Computed values

Crystal, Space group, System, experimental value, Functional, Remark, Average volume per atom [Å^3/atom]
monoclinic ordered Zr0.5Hf0.5O2, P2_1/m, -, -, MACE-MPA-0 (machine-learned potential), -, 12.1
Zr2InC MAX phase, -, -, -, r²SCAN, -, 18.4
cubic Ru3HgC, Pm-3m, uniaxial strain ε = -3% along [110], -, PET-OMat-S (machine-learned potential), -, 13.6
rhombohedral SnTiO3, R-3, -, -, PET-OMat-S (machine-learned potential), -, 15.8
rhombohedral antimony, R-3m, (0001) in-plane biaxial strain of -1%, unstrained Sb (R-3m): volume 30.20 Å³/atom (diffraction), r²SCAN, -, 31.3
monoclinic ordered In0.5Ga1.5O3, Cm, pressure: 1.5 GPa, -, LDA, -, 10.7
TiN (titanium nitride), -, uniaxial strain ε = +1.6% along [111], unstrained TiN (Fm-3m): volume 9.51 Å³/atom (diffraction), MEAM (force field), -, 9.6
GeScInSe4, I-4m2, -, -, MACE-MPA-0 (machine-learned potential), -, 24.7
tetragonal Mo3Fe3Al2C2, P-4m2, pressure: 4 GPa, -, MACE-MPA-0 (machine-learned potential), -, 12.1
RuCo3Ge2Si2, Cm, -3% biaxial strain in the (001) plane, -, MACE-MPA-0 (machine-learned potential), -, 12.9
monoclinic Pt3NiGe2Si2, Pm, -, -, PET-OMat-S (machine-learned potential), -, 15.3
monoclinic ordered Ta0.25Nb0.75Se2, P2/m, uniaxial strain ε = -0.75% along [100], -, PBEsol, -, 21.1
orthorhombic Sn3SiGe2, Imm2, (001) in-plane biaxial strain of -1%, -, PBE, -, 29.1
θ-TaN, P-6m2, -, volume 10.78 Å³/atom (diffraction), WC, -, 10.7
monoclinic Y3Sc2GaN6, P2/m, -, -, PET-OMat-S (machine-learned potential), -, 13.1
benitoite-type BaTiSi3O9, -, (10-10) in-plane biaxial strain of -0.5%, unstrained BaTiSi3O9 (P-6c2): volume 13.31 Å³/atom (diffraction), r²SCAN, -, 13.4
rhombohedral TlAlPAs, R3m, -, -, LDA, -, 24.4
Sn4Ge2HfSiO16, Fmmm, -, -, PBE, -, 11.3
Li2MnNb2O7, I4/mmm, -, -, PBE+U, -, 12.1
matlockite-type BaFCl, P4/nmm, -, volume 23.25 Å³/atom (diffraction), r2SCAN+D3(BJ), -, 23.1
hexagonal CrSe (chromium(II) selenide), P6_3/mmc, -, volume 17.69 Å³/atom (diffraction), SevenNet-0 (machine-learned potential), not the ground state, 19.2
cubic potassium niobate, -, uniaxial strain ε = -0.8% along [111], unstrained KNbO3 (P4mm): volume 12.98 Å³/atom (diffraction), MACE-MPA-0 (machine-learned potential), -, 13.3
cubic perovskite lead zirconate, -, -, "PbZrO3 (Pbam): volume 14.25 Å³/atom (300 K, diffraction)", AM05, -, 14.2
monoclinic TaNbC, Pm, -, -, PBE, -, 14.1